{"formula": "orthorhombic VWN₂", "sg": "Pmm2, no. 25", "xc": "PBE", "volume [Å³ per atom]": 10}
{"formula": "orthorhombic ZrNiGe₂", "sg": "Pmn2₁, no. 31", "case": "-1% biaxial strain in the (010) plane", "xc": "PBEsol", "volume [Å³ per atom]": 16}
{"formula": "rhombohedral SnGeSi₁₂", "sg": "R3m, no. 160", "case": "+1.5% biaxial strain in the (0001) plane", "xc": "GFN1-xTB (tight binding)", "volume [Å³ per atom]": 23}
{"formula": "perovskite cesium cadmium fluoride", "xc": "PET-MAD-S 1.6+D3(BJ) (machine-learned potential)", "volume [Å³ per atom]": 18}
{"formula": "Au3Cu3Sn2", "sg": "P-6m2", "case": "+2% biaxial strain in the (0001) plane", "xc": "PBE", "volume [Å³ per atom]": 18}
{"formula": "rhombohedral RuCoSi₄", "sg": "R3̄m, no. 166", "case": "at 6 GPa", "xc": "PBEsol", "volume [Å³ per atom]": 13}
{"formula": "monoclinic RuPd₂NiSi₄", "sg": "Pm, no. 6", "case": "-2.4% uniaxial strain along [100]", "xc": "MACE-MPA-0 (machine-learned potential)", "volume [Å³ per atom]": 14}
{"formula": "hexagonal NiZn", "sg": "P6̄m2, no. 187", "xc": "MACE-MPA-0 (machine-learned potential)", "volume [Å³ per atom]": 12, "observed": "NiZn (Pm-3m): volume 12.30 Å³/atom (diffraction)"}
{"formula": "monoclinic Hf₂TiN₃", "sg": "C2/m, no. 12", "case": "Immm order", "xc": "PBE", "volume [Å³ per atom]": 11}
{"formula": "Lu2Pt8GaSb", "sg": "R3m", "case": "at 5 GPa", "xc": "PBEsol", "volume [Å³ per atom]": 17}
{"formula": "trigonal Al₃As₂Sb", "sg": "P3m1, no. 156", "xc": "PBEsol", "remark": "doubtful", "volume [Å³ per atom]": 25}
{"formula": "corundum-type indium sulphide", "xc": "PET-OMat-S+D3(BJ) (machine-learned potential)", "volume [Å³ per atom]": 22, "observed": "volume 21.83 Å³/atom (diffraction)"}